First-principles data

| Crystal | Symmetry | System | Theory | Remark | Result | experiment |
|---|---|---|---|---|---|---|
| B20 RhSi | P213 | (001) surface, 9.4 Å film | r²SCAN | - | work function Φ 4.56 eV | - |
| Cu2WS2Se2 | Cmm2 | - | optB88-vdW | - | electron band mass 1.01 m0 | - |
| Y2PCl3 | P4/mmm | silicon dopant on a phosphorus site (Si_P), 1 in 4 | GGA-PBE | - | near-Fermi-level density of states (DOS, window half-width ≈ 0.4 eV) 0.201 states/eV per atom | - |
| InBi(100) | P4/nmm | 7.3 Å film | GGA-PBE | - | work function Φ 4.05 eV | - |
| ferroelectric orthorhombic ZrO2(100) | - | 8.0 Å film | HSE06@PBE | doubtful: the cells may differ in a second way, such as a distortion that only some of them made, so their differences needn't come from the stated change | computed VBM–CBM gap 5.59 eV | bulk ZrO2 (P21/c): band gap 5.5 eV |
| fcc Rh | - | - | BLYP | - | computed VBM–CBM gap 0.00 eV | band gap 0 eV (a metal, no gap) |
| AgAlSSe(010) | Cc | 12.5 Å film | GGA-PBEsol | doubtful: it includes the strain energy of another functional's geometry | E_surf 0.43 J/m² | - |
| ordered Sc0.5Al0.5N(11-20) | P3m1 | 6.7 Å film | HSE06 | - | computed lowest direct bandgap 3.212 eV | - |
| ScGaO3(11-20) | R3c | 10.3 Å film | LDA | - | electron affinity 4.04 eV | - |
| CoNi2S4 | I41/amd | Ag substituting for Co, 1 in 4 | PET-OMat-S (machine-learned potential) | - | substitution energy E_sub 1.14 eV | - |
| In2CS(11-20) | R3m | 11.5 Å film | GGA-PBE | - | electron affinity 4.44 eV | - |
| ordered Hf0.5Zr0.5O2(110) | I41/a | 3.6 Å film | LDA | - | electron affinity 2.89 eV | - |